First-principles data

DFT-PBE run on orthorhombic Sb7GaP4As4 (space group Pmm2) finished: mean atomic volume = 24.7 Å^3/atom
DFT (LDA) run on orthorhombic SnSi2O6 (space group C222), +1% uniaxial strain along [010] finished: a-axis lattice constant = 5.151 Å, cell length b = 9.525 Å, c-axis lattice parameter = 5.785 Å, density = 3.170 g/cm³, ⟨d_NN⟩ = 1.636 Å, shortest O–neighbor distance in the first coordination shell = 1.597 Å
PBE+D3(BJ) run on monoclinic TiCl4 (space group C2/c) finished: low-frequency dielectric constant = 7.1
GW (G0W0@PBE) run on monoclinic PtHfS2Se2 (space group P2/m) finished: computed smallest direct gap = 1.381 eV
MACE-MPA-0 (machine-learned potential) run on tetragonal ZnFe2LiAs2 (space group P4mm) finished: Voigt–Reuss–Hill shear modulus = 36.19 GPa, aggregate Young's modulus Y (VRH) = 95.86 GPa, C11 = 145.1 GPa, C12 = 57.97 GPa, C13 = 64.62 GPa, C33 = 155.5 GPa
DFT-PBEsol run on orthorhombic AuKS (space group Cmcm) finished: lowest Γ-point phonon frequency excluding acoustic modes (imaginary reported as negative) = 40.86 cm⁻¹, mean electronic dielectric constant ε_∞ = 4.829, polarization-averaged long-wavelength refractive index = 2.197
AM05 run on α-MoB2 (space group P6/mmm), +0.75% shear strain between [0001] and [11-20] finished: electronic density of states near the Fermi level (within about 0.2 eV) = 0.478 states/eV per atom, mean Fermi velocity ⟨v_F⟩ = 6.589 10⁵ m/s, E(ε) − E(0) = 0.255 meV atom⁻¹, shear stress component = 1.287 GPa
DFT-PBEsol run on PbGeSi2O8 (space group C2) (remark: doubtful) finished: m_h* (harmonic average over directions) = 4.410 m_e
DFT-PBEsol run on tetragonal AlGaN2 (space group P4/mmm), -0.8% biaxial strain in the (001) plane finished: lowest Γ-point phonon frequency excluding acoustic modes (imaginary reported as negative) = 229.8 cm⁻¹, mean electronic dielectric constant ε_∞ = 6.430, polarization-averaged long-wavelength refractive index = 2.536, optical birefringence (extraordinary minus ordinary) = 0.024 [observed: Al0.5Ga0.5N (alloy, P63mc): electronic permittivity 4.4 (film, in the basal plane, infrared ellipsometry)]
MACE-MPA-0 (machine-learned potential) run on AlPbO2 (space group P63/mmc) finished: incompressibility = 57 GPa
SevenNet-l3i5 (machine-learned potential) run on ZrCrSb2 (space group P-3m1) (remark: not the ground state) finished: Voigt–Reuss–Hill shear modulus = 28.76 GPa, aggregate Young's modulus Y (VRH) = 74.76 GPa, C11 = 93.13 GPa, C12 = 57.75 GPa, C13 = 50.88 GPa, C33 = 67.28 GPa
DFT-PBE run on cubic CoMn (space group Pm-3m) finished: mean atomic volume = 11.6 Å^3/atom